Y$_2$ZnIn, (110) slab, thickness t ≈ 10 Å by LDA -> density of states within about 0.2 eV of the Fermi level 0.979 states/eV per atom
RuNi$_2$Cu (11-20) surface (R3m), 7.7 Å thick layer by BLYP -> density of states within about 0.2 eV of the Fermi level 1.425 states/eV per atom, spin polarisation near the Fermi level -26.29 %, largest spin moment on one atom 0.937 μB
Zr$_4$PtGa (101) surface (P4/mcc), 4.2 Å thick layer by PBEsol -> density of states within about 0.2 eV of the Fermi level 1.189 states/eV per atom
SrAu$_4$ZnIn (I-4m2) by PBEsol -> density of states within about 0.2 eV of the Fermi level 0.374 states/eV per atom
YGa$_3$ (111) surface (Pm-3m), 7.3 Å thick layer by LDA -> density of states within about 0.2 eV of the Fermi level 0.617 states/eV per atom
USb (Fm-3m), (110) surface, 8.6 Å film by PBEsol -> density of states within about 0.2 eV of the Fermi level 3.494 states/eV per atom, spin polarisation near the Fermi level 86.48 %, largest spin moment on one atom 2.523 μB
L12 Fe$_3$Ge by LDA -> density of states within about 0.2 eV of the Fermi level 0.815 states/eV per atom, mean Fermi velocity 2.513 10⁵ m/s, spin polarisation near the Fermi level -57.94 %, largest spin moment on one atom 2.195 μB [lab value: ordered moment 2.2 μB (for Fe, magnetization and Mossbauer spectroscopy)]
HfAuN, (010) film, about 10 Å thick (on the ordered crystal's own axes), with Ag for the outermost Au by PBEsol (remark: doubtful) -> density of states within about 0.2 eV of the Fermi level 0.360 states/eV per atom
CaLaSi$_2$, (001) slab, thickness t ≈ 13 Å (ordered-cell indices), Ga substitution at the outermost Si sites by r²SCAN -> density of states within about 0.2 eV of the Fermi level 0.590 states/eV per atom
Ti2C, (100) film, about 10 Å thick by rMS-RPBEl -> density of states within about 0.2 eV of the Fermi level 0.870 states/eV per atom
BaPt$_2$Al$_2$ (101) surface (I4/mmm), 8.0 Å thick layer by LDA (remark: doubtful) -> density of states within about 0.2 eV of the Fermi level 0.663 states/eV per atom
NbPd$_8$, (100) slab, ~8 Å slab cut parallel to {110} of the cubic parent structure, with Pt occupying the outermost Pd sites by r²SCAN -> density of states within about 0.2 eV of the Fermi level 1.178 states/eV per atom
CaPd$_4$P$_2$ (001) surface (P4$_2$/mnm), 9.2 Å thick layer by rev-vdW-DF2 -> density of states within about 0.2 eV of the Fermi level 0.580 states/eV per atom
Hf$_3$Nb$_2$C$_3$N$_2$ (110) surface (I4/mmm), 9.0 Å thick layer by r²SCAN+SOC -> density of states within about 0.2 eV of the Fermi level 0.270 states/eV per atom
Au$_4$Ag$_3$In$_2$, (001) slab, ~8 Å thick, indexed on the ordered crystal's axes by r²SCAN (remark: doubtful) -> density of states within about 0.2 eV of the Fermi level 0.366 states/eV per atom
Mn$_2$FeCo (100) surface (I-4m2), 3.5 Å thick layer by r²SCAN -> density of states within about 0.2 eV of the Fermi level 0.757 states/eV per atom, spin polarisation near the Fermi level -50.53 %, largest spin moment on one atom 4.011 μB
Sc3Te2Se2 (C2/m), (110) surface, 7.4 Å film by PBEsol -> density of states within about 0.2 eV of the Fermi level 0.405 states/eV per atom
MgSc$_5$Ni$_4$ (110) surface (P4/mmm), 8.9 Å thick layer by HISS -> density of states within about 0.2 eV of the Fermi level 0.504 states/eV per atom
Zr$_2$Ni$_3$CuGa$_2$ (11-20) surface (P3m1), 8.2 Å thick layer by r²SCAN -> density of states within about 0.2 eV of the Fermi level 0.651 states/eV per atom
CoNi2Sn4 (C2/m) by LDA -> density of states within about 0.2 eV of the Fermi level 0.579 states/eV per atom
Zr$_3$O$_2$, (10-11) slab, thickness of about 12 Å, with substitution of the outermost Zr by Hf by r²SCAN -> density of states within about 0.2 eV of the Fermi level 0.507 states/eV per atom
Pt$_2$Cu (010) surface (Cmcm), 11.5 Å thick layer by HSE06 -> density of states within about 0.2 eV of the Fermi level 0.644 states/eV per atom
PtAgCu2 (P4/mmm), (110) surface, 7.9 Å film by rev-vdW-DF2 (remark: doubtful) -> density of states within about 0.2 eV of the Fermi level 0.482 states/eV per atom
Mg4Pd2GaAl (P-6m2), (11-20) surface, 6.6 Å film by HSE06 -> density of states within about 0.2 eV of the Fermi level 0.348 states/eV per atom
ZrCoGe (P4/nmm) by LDA -> density of states within about 0.2 eV of the Fermi level 0.907 states/eV per atom
TaTe$_5$ (Cmcm), ultrathin sheet, 1L by r²SCAN+D3(BJ)-ATM -> density of states within about 0.2 eV of the Fermi level 0.395 states/eV per atom
V$_3$W$_2$Mo$_3$ (010) surface (Immm), 4.4 Å thick layer by HSE06 -> density of states within about 0.2 eV of the Fermi level 0.873 states/eV per atom
Au4CuGa (Cmmm) by HSE06 -> density of states within about 0.2 eV of the Fermi level 0.243 states/eV per atom
Y2RhSn (P21/m), (100) surface, 5.8 Å film by TASK -> density of states within about 0.2 eV of the Fermi level 0.626 states/eV per atom
Ag$_2$Cu$_3$ (P4/mmm) by WC -> density of states within about 0.2 eV of the Fermi level 0.292 states/eV per atom
MgCo$_4$Ga$_3$ (11-20) surface (R-3m), 6.1 Å thick layer by r²SCAN -> density of states within about 0.2 eV of the Fermi level 0.477 states/eV per atom, spin polarisation near the Fermi level -12.35 %, largest spin moment on one atom 1.485 μB
MgScHfFe (110) surface (P4mm), 8.6 Å thick layer by WC -> density of states within about 0.2 eV of the Fermi level 0.754 states/eV per atom